Calculated properties

BEEF-vdW gives Ti2Al3Co3 (R-3m) a volume of 13.5 Å³ per atom. r2SCAN predicts that HfZrCu2Ga2 (P-6m2) (+0.5% uniaxial strain along [0001]) has a volume of 16.3 Å³ per atom. PBEsol gives holmium digallide (Fd-3m) a volume of 18.7 Å³ per atom. Measurements on HoGa2 (P6/mmm) find a volume of 20.51 Å³/atom (diffraction). r2SCAN gives AgCuCoSn (Pmmm) a volume of 14.8 Å³ per atom. PET-MAD-S 1.6 (machine-learned potential) gives ScWMo4 (C2/m) (-1% uniaxial strain along [001]) a volume of 16.3 Å³ per atom. r2SCAN predicts that zinc diarsenide (P-3m1) has a volume of 18.9 Å³ per atom. When ZnAs2 (P21/c) is measured, the volume is 23.29 Å³/atom (diffraction). TM predicts that AlB2-type tantalum diboride (P6/mmm) (+3% biaxial strain in the (10-10) plane) has a volume of 9.5 Å³ per atom. In experiments on unstrained TaB2 (P6/mmm), the volume is 8.93 Å³/atom (diffraction). r2SCAN predicts that KNa2Pb2Cl8 (P-1) has a volume of 30.5 Å³ per atom.